First-principles data

Calculations on ScSiTe [P4/nmm, #129] with r2SCAN+D4 yield an E$_{form}$ of -0.8 eV atom⁻¹.

Calculations on PtSnS4 [P-3m1] (temperature: 300, mass of: Pt, mass: 118.7) with Boltzmann equation in r2SCAN+rVV10, with Pt's mass set to 118.7 yield an average lattice thermal conductivity at 300 K (BTE, r2SCAN) with the atomic mass of one element changed of 36.69 W/(m K), a lattice thermal conductivity along the most conductive direction at 300 K (BTE, r2SCAN, atomic mass of one element changed) of 54.29 W/(m K), a r2SCAN BTE phonon thermal conductivity κ$_{ph}$ in the direction of poorest heat conduction at 300 K, with one element assigned a different mass of 1.49 W/(m K), a ratio of κ$_{ph}$ along the most conductive direction to that along the least conductive at 300 K with one element assigned a different mass (Boltzmann transport, r²SCAN meta-GGA) of 36.50, a r2SCAN BTE isotope-pure κ$_{ph}$ at T = 300 K, averaged over directions, with one element assigned a different mass of 37.45 W/(m K) and an average frequency-normalised phonon broadening at 300 K from Boltzmann transport in r2SCAN with a modified mass for one element of 1.10 %.

Calculations on K$_4$LiNa$_3$Si$_8$ [P2$_1$/c, #14] (temperature: 300) with Boltzmann equation in PET-MAD, on a structure that the potential relaxed and DFT didn't yield a proportion of lattice thermal conductivity due to interband phonon tunnelling at 300 K (Boltzmann transport, machine-learned interatomic potential) of 53.00 %, a MLIP-BTE ratio of four-phonon to total scattering for heat-conducting modes at T = 300 K of 10.0 %, a MFP below which phonons contribute 50% of κ$_{lat}$ at 300 K (ML potential, BTE) of 5.1 nm, a phonon thermal conductivity along a at 300 K from the BTE with MLIP force constants of 0.46 W/(m K), a κ$_L$ along b at 300 K (BTE, MLIP) of 0.47 W/(m K) and a c-axis lattice thermal conductivity at 300 K from the Boltzmann transport equation with a machine-learned potential of 0.53 W/(m K).

With DFT (r2SCAN), we obtain for Co3Ga4 [Im-3m] (remark: the magnetic order is undecided) a largest atomic magnetic moment of 0.78 μB, a net magnetization of 0.00 T, an unsigned degree of spin polarisation at E$_F$ of 0.00 % and a min(E$_{non}$-FM) − E$_{FM}$ of -4 meV per magnetic atom.

With r2SCAN+U+rVV10, we obtain for AlGaNiO$_4$ [P4$_1$22, #91] an E$_{form}$ of -2.4 eV atom⁻¹.

With DFT (r2SCAN), we obtain for Ca3MgAl6O13 [R3m] a calculated density of 2.63 g cm⁻³, a decomposition energy (negative if stable) of 65 meV/atom and a cohesive energy per atom of 6.12 eV atom⁻¹.

With DFT (r2SCAN), we obtain for CsFe$_4$Te$_4$ [Imm2, #44] a calculated density of 5.01 g cm⁻³, a decomposition energy (negative if stable) of 25 meV/atom and a cohesive energy per atom of 3.52 eV atom⁻¹.

Calculations on the AgGaP$_4$SiSn(101) surface [I$\bar{4}$, #82] with DFT (r2SCAN) (remark: may be polar) yield a surface energy γ of 0.9 J/m^2.

With r2SCAN+rVV10, we obtain for SiS2 [Pna21] a mean atomic volume of 21 Å³ per atom. Experiment gives SiS2 (I-42d) a volume of 21.34 Å³/atom (diffraction).

With r2SCAN+rVV10, we obtain for the (01$\bar{1}$1) facet of tin ditelluride (SnTe$_2$) [P$\bar{3}$m1, #164] a surface energy γ of 0.3 J/m^2.

Calculations on Be$_{11}$Cd$_3$Te$_{14}$ [P$\bar{4}$m2, #115] with r2SCAN+rVV10 yield a total magnetic moment per atom of 0.0 μB per atom.

With DFT (r2SCAN), we obtain for Lu$_4$Se$_3$Si [I4/mmm, #139] a calculated E$_{gap}$ of 0.0 eV.

With DFT (r2SCAN), we obtain for BrNiOSeV [Pmmn, #59] a calculated E$_{gap}$ of 0.0 eV.

Calculations on N$_4$ScTa$_2$Zr [P$\bar{3}$m1, #164] with DFT (r2SCAN) yield an E$_{form}$ of -1.7 eV atom⁻¹.

Calculations on Ti5NbC6 [C2/m] with DFT (r2SCAN) yield an E$_{form}$ of -0.9 eV atom⁻¹.

With DFT (r2SCAN), we obtain for BIr$_2$ [Pnnm, #58] a total magnetic moment per atom of 0.0 μB per atom.

With hybrid DFT (HSE06), we obtain for Ca2Ga2O5 [Pnma] a mean atomic volume of 12 Å³ per atom.

Calculations on rock-salt CdTe [Fm-3m] with r2SCAN+rVV10 yield a calculated density of 7.22 g cm⁻³, a decomposition energy (negative if stable) of 119 meV/atom, a cohesive energy per atom of 2.31 eV atom⁻¹ and a density of states at the Fermi energy of 0.42 per eV per atom. When CdTe (ZnS type, F-43m) is measured, the cohesive energy is 99 kcal/mol (atomization enthalpy at 298 K, thermochemical cycle). When CdTe (cubic, F-43m) is measured, the density is 5.87 g/cm³ (300 K).

With the bands' velocities (r2SCAN, with PBEsol's spin-orbit correction), we obtain for Al$_3$C$_5$Hf$_3$ [R3m, #160] (spin-orbit: if heavy) a Drude plasma energy at the r2SCAN level, with any correction for the spin-orbit interaction of 3.53 eV.

With DFT (r2SCAN), we obtain for GeSi$_3$Ti$_2$ [C2, #5] a shear elastic modulus of 115 GPa and a Young's modulus (Y) of 271 GPa.

With DFT (r2SCAN), we obtain for BaNbO$_6$RbSn [P4/nmm, #129] a bulk modulus K of 169 GPa.

Calculations on AuIr$_9$Sb$_{10}$Sc$_2$Zr$_8$ [Cm, #8] with r2SCAN+rVV10 yield a calculated density of 10.42 g cm⁻³ and a cohesive energy per atom of 6.27 eV atom⁻¹.

With Boltzmann equation in r2SCAN+rVV10, we obtain for BeMg$_2$Se$_2$Te [P3m1, #156] (temperature: 300) a directionally averaged lattice thermal conductivity κ$_L$ at 300 K from the r2SCAN phonon BTE of 18.99 W/(m K), a vdW-corrected r2SCAN phonon thermal conductivity κ$_{ph}$ in the direction of poorest heat conduction at 300 K of 14.6 W/(m K), an anisotropy factor κ$_{lat}$(max)/κ$_{lat}$(min) at T = 300 K from the BTE with the r2SCAN meta-GGA of 1.44, a mean fractional phonon linewidth at T = 300 K from r²SCAN Boltzmann transport calculations of 0.64 % and a relative coherence contribution to the lattice thermal conductivity at 300 K (BTE, r2SCAN) of 0.35 %.

Calculations on Al$_2$B$_2$GeO$_{12}$Sr$_2$Ti [P$\bar{3}$, #147] with DFT (r2SCAN) yield an E$_{form}$ of -3.0 eV atom⁻¹.

Calculations on the (010) surface of Cs2TeSe2 [Cmc21] with r2SCAN+rVV10 yield a surface energy γ of 0.3 J/m^2.

Calculations on C$_2$Mo$_2$Ti [R$\bar{3}$m, #166] with linear response in r2SCAN yield an electron-phonon mass enhancement parameter λ of 0.86.

Calculations on the (0001) facet of dysprosium(III) sulfide (Dy$_2$S$_3$) [R$\bar{3}$c, #167] with DFT (r2SCAN) (remark: 4f levels left out) yield an IP of 7.6 eV.

Calculations on the As$_5$HfTa$_4$(01$\bar{1}$2) surface [R3m, #160] with r2SCAN+rVV10 yield a surface energy γ of 1.6 J/m^2.

Calculations on vanadium disilicide (VSi$_2$) [F222, #22] with DFT (r2SCAN) yield a total magnetic moment per atom of 0.0 μB per atom.

Calculations on TlV3O9 [C2/m] with r2SCAN+rVV10 yield a shear elastic modulus of 44.4 GPa and a Young's modulus (Y) of 115 GPa.

Calculations on BaLaO$_2$ [I4$_1$/amd, #141] with DFT (r2SCAN) yield a bulk modulus K of 100 GPa.

With r2SCAN+rVV10, we obtain for Bi$_3$Nd$_5$ [P6$_3$/mcm, #193] a maximum plasma frequency over all directions of 3.78 eV and a plasma frequency spread Δω$_p$ (max − min) of 1.75 eV.